Computed values

Formula & Symmetry & Case & Method & Remark & Result & experiment \\
\hline
WAl$_5$ScO$_{12}$ & P1, no. 1 & - & SevenNet-l3i5 (machine-learned potential) & - & shear modulus (Hill average) 73.39 GPa; Young's modulus (Hill average) 193.5 GPa & - \\
ordered Si$_{0.25}$Ge$_{0.75}$O$_2$ & Immm, no. 71 & -1.5% biaxial strain in the (001) plane & GGA-PBEsol & - & lattice constant a 5.589 Å; lattice constant b 6.075 Å; lattice constant c 6.218 Å; density 5.883 g/cm³; mean distance to the nearest neighbour 1.811 Å; shortest distance from O to its first shell of neighbours 1.780 Å & - \\
rhombohedral BaTiO3 & R3m & - & RPBE & without LO-TO splitting & top optical phonon 567 cm⁻¹ & highest zone-centre phonon 522 cm⁻¹ (single crystal, Raman scattering) \\
B$_6$N$_5$P & Cm, no. 8 & - & r²SCAN & - & volume 6.8 Å³ per atom & - \\